{"formula": "BeO", "sg": "P42/mnm", "xc": "r2SCAN+rVV10", "atomic volume [Å^3/atom]": 7.1, "experiment": "volume = 6.97 Å³/atom (diffraction)"}
{"formula": "orthorhombic indium aluminum antimonide InAl₃Sb₄", "sg": "No. 25", "case": "uniaxial strain ε = +0.8% along [100]", "xc": "DFT (r2SCAN)", "atomic volume [Å^3/atom]": 30.9}
{"formula": "hexagonal Nb₃C₂As", "sg": "No. 194", "xc": "DFT (PBEsol)", "atomic volume [Å^3/atom]": 13.0}
{"formula": "tetragonal intermetallic Cu₂NiPt", "sg": "No. 123", "xc": "DFT (PBEsol)", "atomic volume [Å^3/atom]": 12.1}
{"formula": "cubic iron monosilicide", "sg": "No. 221", "case": "-2% biaxial strain parallel to (111)", "xc": "DFT (PBEsol)", "atomic volume [Å^3/atom]": 10.0}
{"formula": "tetragonal B₂NP", "sg": "No. 115", "case": "+1.2% biaxial strain parallel to (110)", "xc": "DFT (r2SCAN)", "atomic volume [Å^3/atom]": 8.8}
{"formula": "triclinic H₂SeCl", "sg": "No. 1", "xc": "DFT-LDA", "remark": "doubtful", "atomic volume [Å^3/atom]": 16.6}
{"formula": "orthorhombic Ge₂Sn₄SiC", "sg": "No. 38", "xc": "DFT-LDA", "atomic volume [Å^3/atom]": 23.7}
{"formula": "orthorhombic barium magnesium aluminum silicide BaMgAl₂Si", "sg": "No. 44", "xc": "DFT (r2SCAN)", "atomic volume [Å^3/atom]": 23.7}
{"formula": "trigonal calcium vanadium zinc fluoride CaVZnF₆", "sg": "No. 149", "case": "+3.6% biaxial strain parallel to (0001)", "xc": "hybrid DFT (HSE06)", "atomic volume [Å^3/atom]": 13.7}
{"formula": "monoclinic MgMn₃STe₃", "sg": "No. 5", "xc": "PET-OMat-S (machine-learned potential)", "remark": "doubtful", "atomic volume [Å^3/atom]": 30.0}
{"formula": "tetragonal intermetallic Mg₂Y₂HgAu₃", "sg": "No. 107", "xc": "DFT (PBEsol)", "atomic volume [Å^3/atom]": 20.6}